AuLi2F5 (I4/mcm) was studied in DFT-r2SCAN, where its cell volume per atom equals 14.7 A^3/atom.
Ga2BaAs2 (P21/c) was studied in r²SCAN+rVV10, where its cell volume per atom equals 25.5 A^3/atom. Experimentally, Ga2BaAs2 (P21/c) has a volume of 25.62 Å³/atom (200 K, diffraction).
Zr3O (Pmma) was studied in DFT-r2SCAN, where its cell volume per atom equals 17.8 A^3/atom. In experiments on Zr3O (R-3c), the volume is 17.83 Å³/atom (diffraction).
cesium hexachlorotantalate (R-3) was studied in r²SCAN+rVV10, where its cell volume per atom equals 28.2 A^3/atom.
Within DFT-PBE, ZrLa2Te6 (P-62m) is found to have a cell volume per atom of 30.0 A^3/atom.
Within r²SCAN+rVV10, lithium dihydrogen arsenate (P1) is found to have a cell volume per atom of 10.3 A^3/atom. In the lab, LiH2AsO4 (Pna21) shows a volume of 11.31 Å³/atom (diffraction).
Within r²SCAN+rVV10, Rb2TlInCl6 (Fm-3m) is found to have a cell volume per atom of 32.6 A^3/atom.
Within DFT-HSE06, α-Sr2VO4 (I4/mmm) is found to have a cell volume per atom of 13.1 A^3/atom. Experiment gives it a volume of 13.22 Å³/atom (diffraction).
Within r²SCAN+rVV10, BeCuS2 (P3m1) is found to have a cell volume per atom of 15.7 A^3/atom.
Within DFT-r2SCAN, orthorhombic perovskite LuCeO3 is found to have a cell volume per atom of 14.4 A^3/atom.
LiMnSe2 (P3m1) was studied in r²SCAN+rVV10, where its cell volume per atom equals 23.6 A^3/atom.
Within r²SCAN+rVV10, AgI7Br2 (C2) is found to have a cell volume per atom of 36.6 A^3/atom.
Within DFT-r2SCAN, Sr2OsO5 (C2/c) is found to have a cell volume per atom of 16.1 A^3/atom.
Within DFT-PBE, SrLi2Te2 (I4/mmm) is found to have a cell volume per atom of 27.0 A^3/atom.
MoIBr3 (P2/m) was studied in r²SCAN+rVV10, where its cell volume per atom equals 33.2 A^3/atom.
TlMg2Li (Fm-3m) was studied in DFT-r2SCAN, where its cell volume per atom equals 20.6 A^3/atom. In the lab, it shows a volume of 19.97 Å³/atom (diffraction).